| crystal | symmetry | case | theory | remark | result | lab value |
|---|---|---|---|---|---|---|
| ScPtGe | Pnma | Pd-for-Pt substitution, substituted fraction x = 1/8 | r2SCAN meta-GGA | - | a-axis lattice constant 6.626 Å; b-axis lattice constant 4.222 Å; lattice parameter c 7.441 Å; average bond length at the dopant site (10 nearest neighbors) 2.823 Å; change in cell volume per atom -0.066 % | - |
| Ti2W2AlC3 | P63mc | B-for-C substitution (site 1 of 3), 16.7% B doping | r2SCAN meta-GGA | - | a-axis lattice constant 3.040 Å; lattice parameter c 23.75 Å; average bond length at the dopant site (6 nearest neighbors) 2.185 Å; change in cell volume per atom 0.898 % | - |
| CaNi4Au8 | C2/m | Cu substituting for Au (14-fold site), 1 in 16 | r2SCAN meta-GGA | - | a-axis lattice constant 10.35 Å; b-axis lattice constant 8.989 Å; lattice parameter c 5.177 Å; average bond length at the dopant site (14 nearest neighbors) 2.928 Å; change in cell volume per atom -1.184 % | - |
| AsS2 | P21 | - | r²SCAN+rVV10 | - | a-axis lattice constant 7.161 Å; b-axis lattice constant 10.02 Å; lattice parameter c 7.919 Å; ∠(a, c) of the conventional cell 106.2 ° | a = 7.916, b = 9.937, c = 7.118 Å (on the paper's own axes) |
| MgCu2SiSe4 | Pmn21 | Hg substituting for Cu, 1 in 8 | r2SCAN meta-GGA | - | a-axis lattice constant 7.912 Å; b-axis lattice constant 6.938 Å; lattice parameter c 6.564 Å; average bond length at the dopant site (4 nearest neighbors) 2.759 Å; change in cell volume per atom 2.512 % | - |
| Ni5GeS2 | I4/mmm | - | r²SCAN+rVV10 | - | a-axis lattice constant 3.533 Å; lattice parameter c 17.09 Å | - |
| Ba2CaRuO6 | I4/m | S-for-O substitution (site 1 of 2), 8.33% S doping | GGA-PBEsol | not the ground state | a-axis lattice constant 5.876 Å; lattice parameter c 8.907 Å; ⟨d_NN⟩ at the dopant site 2.305 Å; change in cell volume per atom 8.296 % | - |
| Ce5Fe2B6 | R-3m | - | r2SCAN meta-GGA | - | a-axis lattice constant 5.385 Å | - |
| LuAlC | P21/m | - | r2SCAN meta-GGA | - | a-axis lattice constant 3.334 Å; b-axis lattice constant 4.887 Å; lattice parameter c 5.887 Å; density 7.725 g cm⁻³; avg. NN distance r_NN 2.157 Å; average distance d_avg from Al to the 2 nearest atoms 2.050 Å | - |
| C11b Ti2Pd | - | Pt-for-Pd substitution, 11.1% Pt doping | r2SCAN meta-GGA | - | a-axis lattice constant 3.105 Å; lattice parameter c 9.909 Å; average bond length at the dopant site (8 nearest neighbors) 2.727 Å; change in cell volume per atom -0.083 % | - |
| ZrCu2Si2 | Fmmm | - | r2SCAN meta-GGA | - | a-axis lattice constant 5.295 Å; b-axis lattice constant 5.297 Å; lattice parameter c 10.17 Å; density 6.394 g cm⁻³; avg. NN distance r_NN 2.424 Å; average distance d_avg from Cu to the 8 nearest atoms 2.493 Å | - |
| Fe5AlSi4 | P4/mmm | - | GGA-PBEsol | - | a-axis lattice constant 2.745 Å; lattice parameter c 13.79 Å; density 6.692 g cm⁻³; avg. NN distance r_NN 2.350 Å; minimum distance between any two atoms 2.314 Å | - |